Crystal & Symmetry & Case & Method & Calculated band gap [eV] & measured \\
\hline
Sn6Pb2TeSe7 & I4/mmm & - & DFT-PBEsol & 0.0 & - \\
Ca$_3$SiO & Imma & - & hybrid DFT (HSE06) & 0.6 & band gap 0.87 eV (powder, diffuse reflectance) \\
tantalum dioxide (TaO$_2$) & Fmm2 & - & HSE06+D3(BJ) & 0.0 & TaO2 (P42/mnm): band gap 0.3 eV (film, spectroscopic ellipsometry) \\
Pt-Cu-Al compound Pt$_3$Cu$_3$Al$_2$ & Pmmm & - & r2SCAN+rVV10 & 0.0 & - \\
Ni-Cu-Al compound Ni$_2$Cu$_4$Al & R3m & - & DFT-PBEsol & 0.0 & - \\
Mn$_2$B$_2$Ga & Cmmm & - & PBEsol+DMFT & 0.0 & - \\
ZnO & P63mc & - & hybrid DFT (HSE06) & 2.4 & ZnO (phase not stated): band gap 3.2 eV (probably optical gap) \\
cubic potassium manganese chloride & - & at 1 GPa & DD-r2SCANH & 6.9 & - \\
vacancy-ordered double perovskite cesium hexaiodoplatinate & - & ε$_{biax}$ = +0.75% in the (111) plane & HSE06@PBE & 1.3 & unstrained Cs2PtI6 (Fm-3m): optical gap 1.3 eV (powder, UV-vis-NIR with integrating sphere) \\
C$_7$H$_3$ClN$_2$O$_2$ & P$\bar{1}$ & - & DD-PBE0 & 5.3 & - \\
MgLiCuSiSTe$_3$ & P1 & - & GW (G0W0@r2SCAN) & 2.1 & - \\
CoRh$_3$Sb$_4$S$_4$ & R3 & with the lattice vectors of CoRh$_3$As$_4$S$_4$ & hybrid DFT (HSE06) & 1.5 & - \\